Au-Zn-Al compound AuZnAl₄ (I4₁/amd)
functional: HSE
electronic density of states near the Fermi level (within about 0.4 eV): 0.198 states/eV per atom

Cd3SnSe4 (I-42m)
functional: MACE-MPA-0 (machine-learned potential)
remark: without LO-TO splitting
ω_max(Γ): 152 cm^-1

Sr2Cu (Fm-3m)
functional: TM
average v_F: 3.585 10⁵ m/s

Be2SnGeAs4 (I-4)
functional: PET-OMat-S (machine-learned potential)
lowest optical phonon frequency at Γ (imaginary shown as negative): 85.62 cm^-1

ZnPb₃Se₂Te₂ (Amm2)
functional: GGA-PBEsol
remark: doubtful
hole eff. mass (directional harmonic avg.): 0.328 m₀

Sc-Ti-Ir compound ScTiIr (P6̄2m)
functional: r²SCAN
formation energy from the elements: -0.82 eV per atom

barium silver chloride BaAgCl₆ (R3̄m)
functional: LDA
remark: doubtful: it includes the strain energy of another functional's geometry
formation energy from the elements: -1.25 eV per atom

barium tin lead oxide Ba₂SnPbO₆ (C2/m)
functional: HSE
formation energy from the elements: -1.96 eV per atom

ordered In₀.₅Al₀.₅P (P4̄m2), biaxially strained by +1% in the (001) plane
functional: AM05
V/N: 23.0 Å^3/atom

beryllium zinc selenide BeZnSe₂ (I4̄2d)
functional: GGA-PBEsol
lowest optical phonon frequency at Γ (imaginary shown as negative): 85.95 cm^-1
directionally averaged lattice thermal conductivity κ_L at 300 K: 17.66 W/mK
lattice thermal conductivity κ_⊥ (normal to c) at 300 K: 17.84 W/mK
directionally averaged lattice thermal conductivity at 300 K without isotope scattering: 19.05 W/mK

Ag2Al2TeSe3 (Pm)
functional: r²SCAN
V/N: 26.6 Å^3/atom

cadmium niobium sulfide Cd₂Nb₂S₇ (C2/m)
functional: GGA-PBEsol
V/N: 25.8 Å^3/atom

SrPtPdGa2 (I-4m2)
functional: LDA
calculated band gap E_g: 0.00 eV

Si₂CGe (Pmm2)
functional: optB86b-vdW
V/N: 15.7 Å^3/atom

paramontroseite VO₂, biaxially strained by -1.2% in the (010) plane
functional: PBEsol+DMFT
calculated band gap E_g: 0.00 eV
lab value: unstrained VO2 (phase not stated): band gap 0.6 eV (approximate value)

ordered SnZnSTe₀.₅Se₀.₅ (Pm)
functional: rev-vdW-DF2
average electron effective mass: 0.27 m₀

Zn₄BeSe₃Te₂ (Imm2), -0.5% uniaxial strain parallel to [010]
functional: r²SCAN+SOC
strain energy per atom: 0.156 meV/atom
stress along the uniaxial loading direction (positive for tension): -0.421 GPa

Ag5Pd (R32)
functional: HSE03
calculated band gap E_g: 0.00 eV

rock-salt CaO (Fm3̄m), under 4 GPa
functional: CAM-B3LYP
V/N: 13.5 Å^3/atom
lab value: CaO (Fm-3m) at ambient pressure: volume 13.92 Å³/atom (298 K, diffraction)

Sr2HfZrP4 (P2/m)
functional: BEEF-vdW
formation energy from the elements: -1.23 eV per atom

Sr-Ni-Zn compound SrNiZn₂ (R3m)
functional: r²SCAN
calculated density: 5.516 g/cm3
mean nearest-neighbour distance: 2.600 Å
lattice parameter a: 4.238 Å
c lattice constant: 16.09 Å
⟨d⟩ from the Zn site to its 6 NNs: 2.501 Å

RaAs₂O₆ (P3̄1m)
functional: r²SCAN+D3(BJ)
remark: without LO-TO splitting
ω_max(Γ): 749 cm^-1

calcium platinum bromide CaPtBr₆ (R3̄)
functional: GGA-PBEsol
formation energy from the elements: -1.03 eV per atom

CdRbSbBr₆ (P312)
functional: optB88-vdW
remark: doubtful: it includes the strain energy of another functional's geometry
formation energy from the elements: -1.24 eV per atom